Calculations on As1 I1 Se1 [P3m1] with r2SCAN+rVV10 yield a theoretical density of 5.43 g/cm^3, a formation energy with respect to competing phases of 38 meV atom⁻¹ and a cohesive energy (E_coh) of 2.55 eV atom⁻¹. With r2SCAN+rVV10, we obtain for geikielite (magnesium titanate) [R-3] a magnetization M of 0.0 μ_B/atom. Calculations on Au2 Ge2 La1 Na1 [P-3m1] with DFT-PBE yield a magnetization M of 0.0 μ_B/atom. With DFT-r2SCAN, we obtain for Cd3 Cs2 Te4 [Ibam] a volume per atom of 39 Å³ per atom. Experimentally, Cd3 Cs2 Te4 (Ibam) has a volume of 37.08 Å³/atom (diffraction). Calculations on Ba2 Ca3 Mg1 [P6₃/mmc] with DFT-r2SCAN yield a volume per atom of 48 Å³ per atom. With DFT-r2SCAN, we obtain for Al1 Fe2 Ir1 Rh1 [I4mm] a magnetization M of 1.5 μ_B/atom. Calculations on FeOCl2 [P1] (transition: Curie) with PBE+U linear response yield a θCW (linear response) of -603 K. Calculations on As4 Te3 [R-3m] with r2SCAN+rVV10 yield a magnetization M of 0.0 μ_B/atom.